First-principles data

| Crystal | Symmetry | expt. | Functional | Result |
|---|---|---|---|---|
| Cr (chromium) | Im-3m | longitudinal speed of sound = 6.608 km/s (polycrystal, 293 K), transverse speed of sound = 4.01 km/s, Debye temperature = 630 K (low-temperature value) | PBE+D3 | longitudinal speed of sound 7.29 km/s; transverse speed of sound 4.26 km/s; Debye temperature 619 K |
| La5Ge3 | P63/mcm | - | revPBE+D3 | formation energy -0.7 eV/atom |